Simulation summary

Crystal & Space group & System & Theory & Remark & Result & experiment \\
\hline
tetragonal La4NdRu4As2P2O6 & #139 & - & r²SCAN & - & ΔE$_f$ -2.35 eV/atom & - \\
monoclinic Ag$_4$Sn & P2$_1$/m & - & r²SCAN+rVV10 & - & cell volume per atom 18.1 Å³/atom & - \\
monoclinic K$_4$Cu$_2$O$_3$ & C2/c & - & r²SCAN+U & - & crystallographic density D$_x$ 3.00 g/cm^3; formation energy with respect to competing phases 70 meV per atom & - \\
monoclinic Be$_2$GeSiP$_4$ & Pc & temperature: 300 & Boltzmann equation in r²SCAN & - & lattice thermal conductivity (κ$_{xx}$ + κ$_{yy}$ + κ$_{zz}$)/3 at 300 K in r2SCAN 62.9 W/(m·K); κ$_{lat}$ along the lowest-conductivity axis (T = 300 K, BTE, r²SCAN) 59.36 W/(m·K); r2SCAN Boltzmann-transport lattice thermal conductivity anisotropy (highest/lowest direction) at 300 K 1.11; average phonon linewidth-to-frequency ratio at 300 K from the Boltzmann transport equation with r2SCAN 0.24 % & - \\
tetragonal Li$_5$Sr$_2$Mg$_2$O$_2$F$_9$ & P4mm & - & r²SCAN & - & crystallographic density D$_x$ 3.54 g/cm^3; formation energy with respect to competing phases 21 meV per atom; crystal binding energy relative to isolated atoms 4.86 eV/atom & - \\
tetragonal gallium monoselenide & I4/mcm & - & HSE06+D3 & - & computed band gap 0.50 eV & GaSe (phase not stated): band gap 1.95 eV (single crystal, 298 K, indirect) \\
V2RuSi & F-43m & - & r²SCAN & - & shear modulus of elasticity 113 GPa; elastic modulus 290 GPa & - \\
monoclinic ZnInAl$_3$As$_4$Se & Cm & - & HSE06 & - & magnetization M 0.00 μ_B/atom & - \\
rhombohedral K$_2$BaMo$_2$O$_8$ & R3m & - & r²SCAN+rVV10 & - & ΔE$_f$ -2.53 eV/atom & - \\
BaSr2Y2Cu2PtO10 & Cm & - & r²SCAN+U & - & cell volume per atom 13.8 Å³/atom & - \\
rhombohedral Ca$_3$La$_6$BiP$_2$S$_6$ & R$\bar{3}$ & - & r²SCAN & - & crystallographic density D$_x$ 4.92 g/cm^3; formation energy with respect to competing phases 70 meV per atom; crystal binding energy relative to isolated atoms 5.28 eV/atom; DOS(E$_F$) 0.29 per eV per atom & - \\
trigonal Rb$_2$Mo$_3$O$_9$(SeO$_3$) & P31c & (11$\bar{2}$2) surface & r²SCAN & perhaps lowered by a distortion & γ$_{surf}$ 0.45 J/m^2 & - \\
orthorhombic Y$_2$BiSe$_4$ & Imma & - & r²SCAN & - & incompressibility 46 GPa & - \\
rhombohedral Al$_2$B$_2$O & R$\bar{3}$m & - & PBEsol & - & incompressibility 172 GPa & - \\
NiAs-type magnesium monosulfide & - & - & evGW0 & - & computed band gap 5.58 eV & - \\
rhombohedral LiTa$_2$B$_2$N$_2$ & R$\bar{3}$m & - & optB86b-vdW & - & cell volume per atom 9.8 Å³/atom & - \\
rock-salt LaP & Fm-3m & - & r²SCAN+rVV10 & - & cell volume per atom 27.7 Å³/atom & volume 27.18 Å³/atom (diffraction) \\
LiMn3Ge2Te6 & R-3m & (01-18) surface & r²SCAN & - & work function φ 4.90 eV & - \\
monoclinic Li$_5$Ag(PO$_4$)$_2$ & Pm & - & r²SCAN & - & incompressibility 75 GPa & - \\
RuSb2S & P21/c & - & r²SCAN & - & ΔE$_f$ -0.30 eV/atom & - \\
tetragonal Ca$_2$LaGeN & P4/mbm & - & r²SCAN & - & magnetization M 0.00 μ_B/atom & - \\
orthorhombic Ag$_3$SnGe$_3$SiP$_6$ & I222 & - & r²SCAN with the gap of HSE06, with independent particles & - & film extinction coefficient at 365 nm 2.32; film refractive index at 365 nm 4.18 & - \\
tetragonal silicon(IV) oxide & P4$_2$/n & - & r²SCAN & - & incompressibility 126 GPa & SiO2 (amorphous, fused silica): bulk modulus 36.9 GPa (Corning 7940) \\
orthorhombic BaCr$_2$O$_4$ & Pmmn & - & r²SCAN+U & - & ΔE$_f$ -2.61 eV/atom & - \\